Calculated properties

DFT-r2SCAN predicts that Dy2HgNi2 (Cmmm) has a cell volume per atom of 19.7 Å³ per atom. DFT-r2SCAN predicts that Sr2ZnWO6 (P21/c) has a cell volume per atom of 12.5 Å³ per atom. As measured, it has a volume of 12.52 Å³/atom (diffraction). DFT-r2SCAN gives CdRh2O4 (Pnma) a cell volume per atom of 10.8 Å³ per atom. rev-vdW-DF2 predicts that (NS2)8(AsF6)7(PF6) (C2/m) has a cell volume per atom of 15.8 Å³ per atom. DFT-r2SCAN gives La2Au12Ga7 (P-3) a cell volume per atom of 19.2 Å³ per atom. DFT-r2SCAN predicts that AlCoGa2 (Cmcm) has a cell volume per atom of 13.9 Å³ per atom. r²SCAN+U gives Mg8O16V5 (C2/m) a cell volume per atom of 10.0 Å³ per atom. r²SCAN+rVV10 gives MgHg24Cd12Se36 (P1) (no spin) a cell volume per atom of 28.7 Å³ per atom.